Simulation summary

Within PBEsol, Li2GeSe2Te [Imm2, #44] (-1.5% biaxial strain parallel to (001)) (remark: doubtful) is found to have a static dielectric constant of 9.1.
wurtzite MgTe [P63mc] (+4.5% shear strain between [11-20] and [1-100]) was studied in PBEsol, where its static dielectric constant equals 8.0. When unstrained MgTe (β, wurtzite, P63mc) is measured, the static permittivity is 6.1.
rock-salt AgCl [Fm-3m, #225] (+1.6% uniaxial deformation along [111]) was studied in PBEsol, where its static dielectric constant equals 12.5. When unstrained AgCl (cerargyrite, Fm-3m) is measured, the static permittivity is 12.3.
LuF3 [Pm-3m, #221] (initial space group: Pm-3m) was studied in r²SCAN, where its static dielectric constant equals 6.0. In experiments on LuF3 (Pnma), the static permittivity is 9.629 (along b, 295 K, polarized infrared reflectance).
Within PBEsol, KGaH4 [F-43m, #216] is found to have a static dielectric constant of 6.6.
Within PBEsol, chalcopyrite MgSiAs2 [I-42d, #122] (strained +5.4% in shear between [001] and [100]) (remark: doubtful) is found to have a static dielectric constant of 12.7.
AgBC4N4 [P-43m, #215] (-2% uniaxial deformation along [001]) was studied in PBEsol, where its static dielectric constant equals 3.0.
Rb4OBrI [I4mm, #107] was studied in r²SCAN (remark: doubtful), where its static dielectric constant equals 9.0.